Q: What does optPBE-vdW give for Na4H4TeSSe2 in Cm, #8?
A: The volume is 20.6 Å³/atom.

Task: estimate the WC result for LiCu2BiS4 in I-42m.
Answer: volume 20.6 Å³/atom

Task: estimate the r2SCAN meta-GGA result for V10InGa in C2/m.
Answer: volume 14.0 Å³/atom

Q: What does r2SCAN meta-GGA give for Ti4IrAg in P4/mmm, #123 (at 4 gigapascals)?
A: The volume is 15.9 Å³/atom.

Task: estimate the DFT (PBEsol) result for In2SbPS6 in Pmn21.
Answer: volume 22.9 Å³/atom

Q: What does Tersoff (force field) give for wurtzite zinc oxide in P63mc, #186 ((10-10) in-plane biaxial strain of -2%)?
A: The volume is 11.6 Å³/atom.
Measurements on unstrained ZnO (P63mc) find a volume of 11.90 Å³/atom (293 K, diffraction).

Task: estimate the DFT (PBEsol) result for ZrRhPdAg in Pmmm, #47.
Answer: volume 15.9 Å³/atom

Q: What does PET-OMAD-S (machine-learned potential) give for Pt3Si in I4/mcm, #140?
A: The volume is 14.5 Å³/atom.

Q: What does AM05 give for ordered In0.5Al0.5P in P-4m2, #115 ((001) in-plane biaxial strain of +3%)?
A: The volume is 23.4 Å³/atom.

Task: estimate the HSE06 hybrid DFT result for europium dicarbide in I4/mmm, #139.
Answer: volume 18.3 Å³/atom
In the lab, EuC2 (C2/c) shows a volume of 18.70 Å³/atom (298 K, diffraction).

Task: estimate the DFT (PBEsol) result for ordered Sn0.25Ge0.375Si0.375 in R3m, #160.
Answer: volume 24.5 Å³/atom

Task: estimate the DFT (PBEsol) result for TiIrAl4 in Cmmm, #65.
Answer: volume 18.2 Å³/atom

Task: estimate the DFT (PBEsol) result for strontium mononitride in C2/m, #12.
Answer: volume 20.7 Å³/atom

Task: estimate the DFT (PBEsol) result for Cu2CdI4 in I-42m, #121.
Answer: volume 31.5 Å³/atom

Task: estimate the DFT (PBEsol) result for TiV2MoO6 in R3, #146 ((11-20) in-plane biaxial strain of -2.4%).
Answer: volume 9.8 Å³/atom

Q: What does r2SCAN+D3(BJ) give for Ga3Al3TeSe2S3 in P31m, #157 ((0001) in-plane biaxial strain of -2%)?
A: The volume is 23.6 Å³/atom.